Relaxed structures from a DFT study of interstitial Pt in BaTiO3 (R3m)

They can include metastable forms and reference structures, such as a clean host or a free molecule. Learned potentials proposed many of the starting structures, and made any amorphous part.

A periodic cell (Ba12O36PtTi12, charge +4, atomic moments summing to 1.8 μB), relaxed in r2SCAN with forces of up to 0.48 eV/Å left:
61
Lattice="-5.6797 6.5584 -4.6628 2.8399 8.198 4.6628 5.6797 6.5584 -4.6628" pbc="T T T"
O -2.838 9.761 -6.903
O 2.85 9.855 -6.92
O -1.417 12.262 -6.928
O 1.411 12.271 -6.942
O -0.001 14.678 -6.864
Ti 2.835 8.324 -5.908
Ti 0.055 13.075 -5.897
Ti -2.844 8.221 -5.828
Ba 5.658 6.568 -4.67
O 2.844 6.47 -4.563
O -4.262 9.007 -4.57
O -1.403 9.011 -4.582
O 1.419 9.033 -4.607
O 4.264 9.027 -4.593
O -0.003 11.424 -4.598
Ba 2.858 11.501 -4.637
O 1.478 13.825 -4.578
O 2.783 16.347 -4.582
O 1.369 18.801 -4.605
O -2.837 6.507 -4.54
O -1.502 13.839 -4.549
Ba -0.013 15.857 -4.269
Ti 5.678 9.801 -3.668
Ti 0.005 9.829 -3.628
Ti -2.831 5.012 -3.485
Ti 2.84 14.795 -3.549
Ti 2.833 5.098 -3.338
Ba 5.681 13.616 -2.671
O -1.396 5.737 -2.29
O 1.421 5.729 -2.277
Ba -2.85 8.223 -2.307
O 0.015 8.162 -2.293
Ba 2.861 8.241 -2.309
O -1.449 10.665 -2.258
O 1.452 10.667 -2.262
Ba -0.001 13.082 -2.288
O 4.253 15.677 -2.292
Ba 2.821 18.02 -2.326
O 4.322 10.671 -2.213
O 7.04 10.656 -2.206
O -2.91 13.057 -2.228
O 2.911 13.065 -2.247
O -1.416 15.535 -2.155
O 1.445 15.516 -2.196
Ti -0.051 6.638 -1.279
Ti -2.658 11.534 -1.175
Ti 2.658 11.542 -1.184
Pt 5.683 11.474 -1.085
Ba 2.83 4.931 0.044
O -1.449 7.423 -0.045
O 1.464 7.441 -0.026
Ba 0.003 9.896 -0.03
O 1.429 12.294 0.047
O 4.318 12.258 0.05
Ba 2.86 14.78 -0.02
O 0.007 4.87 0.108
O 2.9 9.81 0.074
O -1.426 12.288 0.052
Ti 2.822 8.213 1.074
Ba 2.862 11.472 2.326
O 1.418 9.129 2.39

A periodic cell (Ba12O36PtTi12, charge +2), relaxed in r2SCAN with forces of up to 0.27 eV/Å left:
61
Lattice="-5.6797 6.5584 -4.6628 2.8399 8.198 4.6628 5.6797 6.5584 -4.6628" pbc="T T T"
O -2.847 9.741 -6.894
O 2.853 9.849 -6.924
O 1.399 12.244 -6.95
O -1.431 12.252 -6.933
O -0.006 14.642 -6.87
O 1.401 17.197 -6.909
Ti 0.004 13.032 -5.94
Ba 2.855 11.484 -4.658
O 2.847 6.512 -4.583
O -4.283 9.016 -4.564
O -1.407 9.001 -4.577
O 1.415 9.028 -4.605
O 4.273 9.04 -4.588
O -0.007 11.408 -4.595
O -1.496 13.821 -4.565
O 1.489 13.815 -4.573
O 2.786 16.33 -4.575
O -2.848 6.499 -4.545
O 1.444 18.87 -4.543
Ba -0.005 15.852 -4.317
Ti -0.001 9.803 -3.622
Ti 5.674 9.853 -3.637
Ti 2.837 14.746 -3.596
Ti 2.832 5.031 -3.49
Ba 5.681 13.578 -2.695
O -1.386 5.732 -2.305
O 1.423 5.742 -2.294
Ba -2.869 8.202 -2.322
O 0.011 8.169 -2.3
Ba 2.866 8.225 -2.324
O 4.276 10.648 -2.252
O -1.467 10.664 -2.254
O 1.463 10.666 -2.257
Ba -0.006 13.063 -2.308
O 2.895 13.078 -2.258
O 4.272 15.669 -2.279
Ba 2.81 17.993 -2.346
O -2.894 13.07 -2.25
O -1.42 15.521 -2.178
O 1.416 15.517 -2.186
Ti -0.02 6.576 -1.329
Ti 5.676 16.49 -1.254
Ti -2.761 11.522 -1.222
Ti 2.746 11.524 -1.215
Ti -0.006 16.397 -1.188
Pt 5.679 11.516 -1.067
Ba -0.003 9.881 -0.052
Ba 2.824 4.908 0.008
O -1.469 7.423 -0.045
O 1.474 7.43 -0.034
O -1.412 12.277 0.043
O 1.415 12.283 0.033
Ba 2.852 14.761 -0.039
O 0.007 4.896 0.054
O 2.894 9.785 0.084
O 4.236 12.316 0.115
Ti 2.831 8.195 1.062
Ti -0.016 13.145 1.117
Ba 2.866 11.456 2.313
O 1.414 9.114 2.39
Ba 2.822 8.209 4.641

A periodic cell (Ba12O36PtTi12, charge +3, atomic moments summing to 0.9 μB), relaxed in r2SCAN with forces of up to 0.31 eV/Å left:
61
Lattice="-5.6797 6.5584 -4.6628 2.8399 8.198 4.6628 5.6797 6.5584 -4.6628" pbc="T T T"
O -2.827 9.741 -6.882
O 2.855 9.859 -6.913
O -1.428 12.25 -6.941
O 1.406 12.261 -6.944
O -0.016 14.653 -6.861
O 1.426 17.177 -6.926
Ti 2.846 8.326 -5.891
Ti 0.018 13.064 -5.91
Ti -2.851 8.224 -5.823
O 2.856 6.512 -4.569
O -4.262 9.002 -4.578
O -1.397 9.005 -4.572
O 1.424 9.037 -4.597
O 4.281 9.045 -4.578
O -0.003 11.417 -4.593
Ba 2.852 11.503 -4.628
O -1.495 13.828 -4.556
O 1.483 13.829 -4.571
O 2.792 16.34 -4.57
O -2.838 6.503 -4.54
Ba -0.014 15.849 -4.271
Ti 0.004 9.826 -3.618
Ti 5.718 9.847 -3.646
Ti -2.853 4.998 -3.494
Ti 2.824 14.799 -3.54
Ti 2.779 5.09 -3.404
Ba 5.675 13.628 -2.675
O -1.402 5.74 -2.299
O 1.421 5.742 -2.281
Ba -2.872 8.222 -2.296
O 0.013 8.17 -2.292
Ba 2.863 8.249 -2.305
O -1.436 10.664 -2.259
Ba -0.004 13.074 -2.292
O 4.264 15.683 -2.28
Ba 2.816 18.018 -2.334
O 1.474 10.676 -2.242
O 4.344 10.672 -2.207
O -2.896 13.069 -2.233
O 2.911 13.063 -2.248
O -1.408 15.527 -2.16
O 1.45 15.504 -2.204
Ti -0.063 6.635 -1.278
Ti -2.702 11.516 -1.224
Ti 2.697 11.565 -1.153
Pt 5.693 11.483 -1.081
O -1.445 7.42 -0.05
Ba 2.828 4.931 0.035
O 1.468 7.437 -0.025
Ba -0.001 9.898 -0.026
O -1.435 12.278 0.045
O 1.42 12.291 0.046
Ba 2.861 14.776 -0.02
Ba 8.498 14.766 -0.009
O 0.003 4.887 0.078
O 2.899 9.79 0.081
O 4.264 12.297 0.116
O 7.049 12.252 0.058
Ti 2.824 8.209 1.077
Ba 2.864 11.469 2.323
O 1.42 9.126 2.392

A periodic cell (Ba12O36PtTi12, charge +5, atomic moments summing to 2.7 μB), relaxed in r2SCAN with forces of up to 0.31 eV/Å left:
61
Lattice="-5.6797 6.5584 -4.6628 2.8399 8.198 4.6628 5.6797 6.5584 -4.6628" pbc="T T T"
Ba -0.013 9.826 -6.978
O -2.834 9.762 -6.92
O 2.85 9.858 -6.925
O -1.415 12.266 -6.932
O 1.411 12.278 -6.946
O -0.001 14.69 -6.862
Ti 2.828 8.331 -5.915
Ti 0.065 13.078 -5.884
Ti -2.841 8.218 -5.822
Ba 0.02 6.592 -4.679
O 2.842 6.451 -4.561
O -4.256 9.006 -4.574
O -1.406 9.013 -4.591
O 1.422 9.034 -4.611
O 4.26 9.02 -4.591
O -0.002 11.428 -4.603
Ba -2.845 11.493 -4.618
Ba 2.857 11.508 -4.64
O 1.475 13.83 -4.582
O 2.778 16.357 -4.59
O -2.834 6.51 -4.545
O -1.506 13.842 -4.549
Ba -0.022 15.843 -4.254
Ti 5.676 9.771 -3.685
Ti 0.008 9.829 -3.64
Ti -2.825 5.032 -3.463
Ti 2.834 14.807 -3.536
Ti 2.832 5.106 -3.301
Ba 5.674 13.626 -2.675
O -1.402 5.737 -2.295
O 1.419 5.722 -2.277
Ba -2.844 8.222 -2.305
O 0.014 8.165 -2.298
Ba 2.852 8.237 -2.306
O -1.443 10.662 -2.264
O 1.45 10.665 -2.269
Ba -0.001 13.088 -2.287
O 4.25 15.678 -2.299
O 4.35 10.677 -2.186
O 7.02 10.67 -2.192
O -2.917 13.051 -2.229
O 2.918 13.055 -2.242
O -1.416 15.538 -2.154
O 1.456 15.512 -2.206
Ti -0.062 6.659 -1.271
Ti -2.62 11.529 -1.169
Ti 2.625 11.536 -1.175
Pt 5.689 11.465 -1.084
O -1.443 7.425 -0.05
O 1.456 7.441 -0.027
Ba 0.004 9.9 -0.025
O 4.345 12.228 0.027
O 7.028 12.226 0.025
O -1.43 12.288 0.049
O 1.433 12.296 0.045
Ba 8.502 14.767 -0.013
O 0.005 4.856 0.123
O 2.899 9.815 0.069
Ti 2.818 8.207 1.08
Ba 2.855 11.469 2.331
O 1.415 9.127 2.386

A periodic cell (Ba12O36PtTi12, charge +6), relaxed in r2SCAN with forces of up to 0.40 eV/Å left:
61
Lattice="-5.6797 6.5584 -4.6628 2.8399 8.198 4.6628 5.6797 6.5584 -4.6628" pbc="T T T"
O -2.829 9.778 -6.92
O 2.852 9.855 -6.928
O -1.413 12.278 -6.927
O 1.406 12.28 -6.946
O 0.001 14.71 -6.88
Ti 2.833 8.328 -5.915
Ti 0.068 13.046 -5.88
Ti -2.831 8.203 -5.823
Ba 0.024 6.581 -4.679
O 2.845 6.454 -4.562
O -4.262 9.009 -4.583
O -1.406 9.021 -4.589
O 1.416 9.037 -4.61
O 4.261 9.013 -4.597
O -0.004 11.44 -4.612
Ba -2.849 11.484 -4.603
Ba 2.862 11.489 -4.639
O 1.484 13.821 -4.584
O 2.769 16.353 -4.588
O -2.837 6.511 -4.546
O -1.507 13.852 -4.548
Ba -0.006 15.838 -4.261
Ti 5.679 9.752 -3.654
Ti 0.008 9.821 -3.628
Ti -2.828 5.013 -3.483
Ti 2.853 14.766 -3.546
Ti 2.833 5.087 -3.311
Ba 5.69 13.619 -2.673
Ba 0.019 3.279 -2.332
O -1.396 5.742 -2.289
O 1.422 5.733 -2.265
Ba -2.846 8.222 -2.314
O 0.012 8.171 -2.295
Ba 2.853 8.244 -2.307
O -1.45 10.666 -2.258
O 1.447 10.678 -2.266
Ba -0.012 13.085 -2.288
O 2.913 13.08 -2.259
O 4.247 15.672 -2.297
Ba 2.832 18.013 -2.326
O 4.323 10.691 -2.207
O 7.026 10.662 -2.196
O -1.42 15.542 -2.168
O 1.439 15.523 -2.185
Ti -0.049 6.643 -1.284
Ti -2.646 11.51 -1.161
Ti 2.641 11.53 -1.171
Pt 5.673 11.487 -1.092
O -1.456 7.432 -0.038
O 1.469 7.451 -0.017
Ba 0.006 9.895 -0.023
O 7.034 12.233 0.045
O -1.428 12.284 0.05
O 1.429 12.302 0.039
O 4.32 12.266 0.042
Ba 8.505 14.751 -0.012
O 0.001 4.863 0.132
O 2.909 9.833 0.057
Ti 2.825 8.213 1.092
O 2.758 6.498 2.435
O 1.423 9.124 2.376

A periodic cell (Ba12O36PtTi12, charge +6, atomic moments summing to 1.9 μB), relaxed in r2SCAN with forces of up to 0.14 eV/Å left:
61
Lattice="-5.6797 6.5584 -4.6628 2.8399 8.198 4.6628 5.6797 6.5584 -4.6628" pbc="T T T"
O 1.41 12.278 -6.955
O -2.856 9.728 -6.907
O 2.842 9.869 -6.941
O -1.431 12.246 -6.923
O -0.01 14.684 -6.865
Ti 0.075 13.08 -5.881
Ti -2.761 8.211 -5.751
Ba 5.64 6.565 -4.661
O -2.848 6.526 -4.572
O 2.838 6.461 -4.562
O -4.26 9.004 -4.565
O -1.411 9.008 -4.589
O 1.418 9.036 -4.616
O 4.258 9.022 -4.604
O -0.002 11.421 -4.609
Ba -2.852 11.488 -4.607
Ba 2.868 11.506 -4.631
O 1.476 13.824 -4.589
O 2.778 16.362 -4.592
O -1.514 13.841 -4.547
Ba -0.015 15.83 -4.241
Ti 5.676 9.768 -3.69
Ti 0.042 9.84 -3.634
Ti 2.85 14.812 -3.541
Ti -2.826 5.009 -3.444
Ti 2.827 5.12 -3.313
Ba 5.669 13.625 -2.673
Ba 0.006 3.276 -2.329
O -1.424 5.747 -2.323
O 1.409 5.721 -2.281
Ba -2.856 8.236 -2.293
O 0.003 8.158 -2.308
Ba 2.86 8.246 -2.31
O -1.446 10.672 -2.263
O 1.446 10.657 -2.269
Ba 0.014 13.079 -2.307
O 4.248 15.677 -2.305
Ba 2.83 18.02 -2.328
O 4.358 10.68 -2.178
O 7.019 10.683 -2.186
O 2.916 13.048 -2.242
O 1.455 15.51 -2.19
O -1.41 15.549 -2.134
Ti -0.056 6.665 -1.273
Ti 5.678 16.526 -1.26
Ti -2.614 11.541 -1.173
Ti 2.627 11.537 -1.169
Pt 5.692 11.471 -1.079
O -1.45 7.426 -0.054
O 1.446 7.436 -0.045
Ba 0.004 9.894 -0.019
O 4.345 12.222 0.03
O 7.027 12.227 0.032
O -1.422 12.303 0.04
O 1.43 12.296 0.038
Ba 2.88 14.774 -0.023
O -0.001 4.859 0.12
O 2.906 9.812 0.082
Ti 2.794 8.192 1.053
O 2.774 6.523 2.431
O 1.408 9.131 2.384

A periodic cell (Ba12O36PtTi12, charge +6), relaxed in r2SCAN with forces of up to 0.29 eV/Å left:
61
Lattice="-5.6797 6.5584 -4.6628 2.8399 8.198 4.6628 5.6797 6.5584 -4.6628" pbc="T T T"
Ba 0.04 9.832 -6.966
O 2.855 9.781 -6.949
O 1.41 12.281 -6.926
O -1.39 12.375 -6.888
O 1.484 17.249 -6.885
O -2.83 9.853 -6.839
Ti 0.07 12.924 -5.821
O 1.33 9.043 -4.704
O -2.853 6.53 -4.554
Ba 5.654 6.558 -4.614
O -4.276 9.022 -4.575
O 4.281 9.029 -4.555
O -1.448 9.071 -4.56
Ba 2.825 11.422 -4.638
O -0.008 11.502 -4.606
O 4.277 13.902 -4.597
O 1.471 13.976 -4.585
O 3.013 16.396 -4.613
O 1.463 18.961 -4.553
Ba 0.52 16.628 -4.256
Ti 5.726 9.857 -3.668
Ti 2.957 14.671 -3.58
Ti -0.11 9.793 -3.543
Ba 2.373 7.958 -2.687
O -1.444 5.712 -2.253
O 1.315 5.69 -2.271
Ba -2.872 8.191 -2.302
O -0.124 8.187 -2.308
O -1.403 10.714 -2.303
O 1.506 10.663 -2.253
O -2.793 13.143 -2.269
O 2.884 13.103 -2.292
Ba 5.692 13.07 -2.3
Ba 0.014 13.157 -2.329
O -1.383 15.6 -2.265
O 4.311 15.556 -2.301
O 5.636 8.227 -2.221
O 4.316 10.596 -2.215
O 1.423 15.597 -2.128
Ti -0.105 6.467 -1.257
Ti 5.607 16.419 -1.281
Ti -2.746 11.429 -1.225
Ti 2.694 11.613 -1.181
Ti -0.005 16.396 -1.17
Pt 4.273 9.024 -1.106
Ba 2.815 4.951 -0.018
O 4.281 7.468 0.022
Ba 0.03 9.809 -0.025
O 2.938 9.835 0.031
O 1.441 12.299 0.028
Ba 2.785 14.743 -0.028
O 5.65 14.66 -0.011
O -0.014 4.906 0.058
O 1.52 7.436 0.084
O 4.312 12.248 0.059
O -1.364 12.321 0.054
Ti -0.054 13.14 1.102
Ti 5.666 13.105 1.074
Ti 2.711 8.125 1.345
Ba 2.845 11.468 2.322
O 1.439 9.016 2.387

A periodic cell (Ba12O36PtTi12, charge +5, atomic moments summing to 2.7 μB), relaxed in r2SCAN with forces of up to 0.23 eV/Å left:
61
Lattice="-5.6797 6.5584 -4.6628 2.8399 8.198 4.6628 5.6797 6.5584 -4.6628" pbc="T T T"
O 2.77 9.849 -6.966
Ba -0.038 9.887 -7.005
O 1.353 12.319 -6.965
O -1.475 12.325 -6.813
O -0.049 14.752 -6.8
Ti -0.011 13.114 -5.894
Ti -2.726 8.38 -5.816
Ba 2.865 11.452 -4.668
O 2.649 6.571 -4.623
O -1.471 9.012 -4.601
O 1.341 9.006 -4.634
O 4.203 9.17 -4.555
O -0.009 11.372 -4.629
O 1.511 13.971 -4.635
O 4.248 13.991 -4.615
Ba -0.008 16.336 -4.618
O 2.817 16.429 -4.607
Ba 5.134 6.86 -4.257
Ti 0.07 9.79 -3.565
Ti 5.659 9.937 -3.595
Ti 2.924 14.692 -3.583
Ti -2.728 4.829 -3.317
Ba 0.424 12.87 -2.645
Ba -0.032 3.255 -2.277
O 2.769 3.296 -2.264
O -1.468 5.737 -2.286
O 1.335 5.751 -2.255
Ba -2.9 8.177 -2.332
O -0.047 8.17 -2.283
Ba 2.78 8.222 -2.311
O 1.467 10.581 -2.286
O 7.064 10.687 -2.256
O 2.937 13.11 -2.287
Ba 5.68 13.126 -2.315
O 4.219 15.629 -2.306
O -1.509 10.723 -2.235
O 4.25 10.688 -2.212
O -2.839 13.19 -2.192
O -1.496 15.514 -2.177
O 1.281 15.613 -2.216
Ti 0.034 6.588 -1.243
Ti -2.934 11.262 -1.181
Ti 2.933 11.441 -1.217
Ti 5.554 16.322 -1.243
Pt -1.484 13.952 -1.099
Ba 2.841 4.957 0.036
O 1.393 7.412 0.043
Ba -0.019 9.878 -0.034
O -1.494 12.406 0.003
O -0.157 14.736 0.013
Ba 2.783 14.724 -0.018
O 1.34 2.475 0.079
O -0.017 4.952 0.08
O 2.815 9.856 0.08
O 4.209 12.279 0.093
O 1.29 12.356 0.071
O 7.001 12.367 0.095
O 4.187 7.413 0.184
Ti 2.73 8.256 0.998
Ti 5.574 13.058 1.105
O 1.342 9.049 2.426

A periodic cell (Ba12O36PtTi12, charge +4, atomic moments summing to 1.8 μB), relaxed in r2SCAN with forces of up to 0.44 eV/Å left:
61
Lattice="-5.6797 6.5584 -4.6628 2.8399 8.198 4.6628 5.6797 6.5584 -4.6628" pbc="T T T"
Ba -0.048 9.835 -6.989
O -1.368 12.19 -6.974
O 0.104 14.715 -6.958
O 1.421 12.298 -6.891
O 2.803 9.812 -6.827
Ti 0.111 13.052 -5.89
Ba 0.01 6.552 -4.656
O 4.357 9.031 -4.656
O -2.852 6.569 -4.594
O -1.432 9.018 -4.636
Ba 2.856 11.417 -4.648
O -0.012 11.46 -4.599
O 1.371 13.888 -4.586
O 4.169 13.983 -4.58
O 2.664 16.373 -4.625
O 1.37 9.02 -4.516
Ti -0.059 9.843 -3.673
Ti 5.772 9.771 -3.607
Ti 2.753 14.672 -3.571
Ba 3.278 7.927 -2.666
Ba 5.647 13.136 -2.358
O -1.434 5.745 -2.273
O 1.356 5.77 -2.261
Ba -2.828 8.183 -2.329
O 4.159 10.663 -2.251
O 7.069 10.68 -2.323
Ba -0.015 13.072 -2.289
O 2.782 13.101 -2.279
O 1.343 15.56 -2.266
O -0.034 17.975 -2.303
O -0.007 8.227 -2.23
O 1.361 10.603 -2.228
O -1.504 10.675 -2.247
O 4.21 15.575 -2.182
Ti -2.942 11.399 -1.274
Ti 0.043 16.394 -1.254
Ti -0.057 6.339 -1.211
Ti 2.965 11.598 -1.192
Ti 5.683 16.363 -1.25
Pt 1.377 9.012 -1.114
Ba 2.847 4.914 -0.057
O 1.417 2.487 0.033
O -0.004 4.923 0.04
O 1.365 7.431 0.004
O 2.735 9.811 0.016
Ba 5.645 9.784 -0.03
O 4.221 12.261 0.037
O 7.03 12.26 0.013
O 5.678 14.626 0.01
Ba -2.798 14.715 -0.028
O 4.153 7.4 0.051
O 1.345 12.3 0.07
O -1.469 12.422 0.089
Ba -0.517 10.118 0.359
Ti 5.751 13.035 1.076
Ti 0.001 13.183 1.059
Ti 2.961 8.089 1.289
O 2.778 6.547 2.344
Ba 2.803 11.44 2.313
O 1.352 9.022 2.35
O 4.218 8.988 2.359

A periodic cell (Ba12O36PtTi12, charge +3, atomic moments summing to 0.9 μB), relaxed in r2SCAN with forces of up to 0.39 eV/Å left:
61
Lattice="-5.6797 6.5584 -4.6628 2.8399 8.198 4.6628 5.6797 6.5584 -4.6628" pbc="T T T"
O -2.696 9.801 -6.951
Ba 0.041 9.845 -6.972
O 1.414 17.198 -6.968
O 2.79 9.837 -6.948
O 1.363 12.339 -6.903
Ti -0.057 13.06 -5.929
O 4.234 9.085 -4.677
Ba -2.83 11.425 -4.698
Ba 0.066 16.372 -4.693
O -2.817 6.534 -4.596
O 2.87 6.583 -4.632
O -1.43 8.975 -4.572
O 1.352 9.065 -4.559
O -0.139 11.478 -4.621
O 4.198 13.968 -4.584
O 1.388 14.067 -4.576
O 2.847 16.426 -4.59
O 1.449 18.902 -4.633
Ba 2.36 11.749 -4.293
Ti 2.871 14.833 -3.598
Ti -0.04 9.741 -3.546
Ti 5.844 9.785 -3.409
Ba 2.853 8.231 -2.364
Ba 5.666 13.082 -2.358
O 1.373 5.761 -2.269
O 4.262 5.779 -2.325
Ba -2.824 8.146 -2.294
O -0.025 8.179 -2.264
O 5.648 8.217 -2.326
O -1.469 10.651 -2.255
O 4.212 10.669 -2.292
O -2.839 13.071 -2.303
Ba -0.011 13.12 -2.318
O -1.328 15.476 -2.299
O 4.273 15.584 -2.271
O -1.442 5.703 -2.234
O 1.397 10.662 -2.178
O 2.828 13.099 -2.164
O 1.457 15.582 -2.222
Ti 5.675 16.231 -1.254
Ti 0.171 6.627 -1.17
Ti -2.754 11.493 -1.237
Ti 2.874 11.453 -1.238
Ti 0.14 16.325 -1.207
Pt -1.438 4.105 -1.134
O 1.364 2.475 0.049
O -0.02 4.931 0.048
O 1.421 7.352 0.036
O 4.22 7.36 0.018
O 2.866 9.722 0.02
Ba 0.047 9.833 0.011
O -1.401 12.312 0.02
O 4.386 12.323 0.008
Ba 2.886 14.701 0.024
Ba -2.791 14.772 -0.036
O 1.412 12.303 0.136
Ti -0.001 13.084 1.026
Ti 2.937 8.127 1.081
Ti 5.805 13.091 1.05
Ba 3.33 11.212 2.006
O 1.396 9.033 2.393

A periodic cell (Ba12O36PtTi12, charge +2), relaxed in r2SCAN with forces of up to 0.25 eV/Å left:
61
Lattice="-5.6797 6.5584 -4.6628 2.8399 8.198 4.6628 5.6797 6.5584 -4.6628" pbc="T T T"
O -2.864 9.804 -6.92
Ba -0.055 9.848 -6.942
O -1.317 12.23 -6.891
O 0.109 14.733 -6.911
O 2.799 9.841 -6.811
O 1.449 12.323 -6.84
Ti 0.095 13.058 -5.853
Ba -2.803 11.485 -4.668
Ba 0.004 6.557 -4.62
O -1.393 9.034 -4.563
O -4.251 9.07 -4.58
O 4.364 9.056 -4.622
Ba 2.865 11.44 -4.612
O 2.664 16.384 -4.561
O -2.854 6.597 -4.54
O 1.408 9.022 -4.506
O 0.017 11.452 -4.54
O 1.38 13.905 -4.525
O 4.158 13.99 -4.518
Ti 0.013 9.819 -3.582
Ti 5.764 9.816 -3.57
Ti -2.84 4.993 -3.541
Ti 2.758 14.692 -3.529
Ba 3.263 7.936 -2.635
O 1.396 5.752 -2.251
Ba -2.804 8.215 -2.276
O 7.066 10.708 -2.281
Ba -0.021 13.073 -2.258
Ba 5.641 13.157 -2.334
O -1.395 5.78 -2.22
O -0.01 8.221 -2.192
O -1.524 10.713 -2.189
O 1.389 10.676 -2.202
O 4.196 10.681 -2.232
O 2.794 13.098 -2.211
O -1.443 15.558 -2.234
O 1.344 15.573 -2.204
O 4.207 15.6 -2.153
Ti 0.02 6.424 -1.193
Ti -2.944 11.467 -1.245
Ti 2.911 11.51 -1.191
Ti 0.013 16.385 -1.21
Ti 5.671 16.379 -1.223
Pt 1.457 9.014 -1.035
Ba 5.652 9.792 0.004
O 5.678 14.649 0.032
Ba -2.817 14.737 0.001
O 0.012 4.936 0.066
O 1.402 7.346 0.113
O 4.197 7.402 0.104
O 2.869 9.872 0.14
O 1.335 12.337 0.137
O 4.241 12.283 0.079
O 7.032 12.284 0.066
O -1.472 12.447 0.144
Ba -0.513 10.113 0.356
Ti 5.669 13.023 1.084
Ti 2.92 8.14 1.222
Ba 2.796 11.455 2.346
O 2.79 6.581 2.407
O 1.342 9.049 2.399

A periodic cell (Ba12O36PtTi12, charge +6), relaxed in r2SCAN with forces of up to 0.30 eV/Å left:
61
Lattice="-5.6797 6.5584 -4.6628 2.8399 8.198 4.6628 5.6797 6.5584 -4.6628" pbc="T T T"
O 2.765 9.849 -6.963
Ba -0.047 9.872 -7.001
O 1.344 12.322 -6.961
O -1.472 12.328 -6.809
O -0.041 14.757 -6.801
Ti -0.019 13.121 -5.877
Ti -2.745 8.364 -5.817
Ba 2.866 11.455 -4.672
O -2.991 6.547 -4.624
O 2.648 6.574 -4.612
O -1.476 9.013 -4.599
O 1.34 9.004 -4.633
O -0.005 11.369 -4.635
O 1.505 13.974 -4.638
O 4.255 13.985 -4.619
Ba -0.011 16.357 -4.612
O 2.819 16.425 -4.614
O 4.209 9.172 -4.549
Ba 5.129 6.861 -4.264
Ti 0.053 9.784 -3.566
Ti 5.65 9.94 -3.572
Ti 2.926 14.696 -3.59
Ti -2.733 4.835 -3.339
Ba 0.435 12.866 -2.642
Ba -0.038 3.257 -2.286
O 2.766 3.301 -2.256
O -1.472 5.732 -2.288
O 1.336 5.749 -2.257
Ba -2.88 8.182 -2.321
O -0.04 8.166 -2.285
Ba 2.779 8.223 -2.305
O 1.474 10.584 -2.292
O 7.067 10.685 -2.258
O 2.938 13.102 -2.294
Ba 5.682 13.131 -2.307
O 4.218 15.624 -2.308
O -1.496 10.725 -2.236
O 4.26 10.686 -2.215
O -2.841 13.176 -2.231
O -1.48 15.537 -2.203
O 1.286 15.607 -2.215
Ti 0.019 6.587 -1.233
Ti -2.934 11.283 -1.169
Ti 2.925 11.437 -1.212
Ti 5.545 16.329 -1.246
Pt -1.477 13.95 -1.115
Ba 2.838 4.953 0.031
O 1.399 7.412 0.04
Ba -0.016 9.875 -0.028
O -1.513 12.391 0.016
Ba 2.778 14.724 -0.018
O 1.34 2.474 0.08
O -0.011 4.948 0.078
O 2.816 9.854 0.072
O 1.295 12.35 0.062
O 4.217 12.28 0.092
O 7.007 12.368 0.094
O 4.203 7.411 0.169
Ti 2.732 8.254 1.017
Ti 5.557 13.06 1.12
O 1.342 9.051 2.425
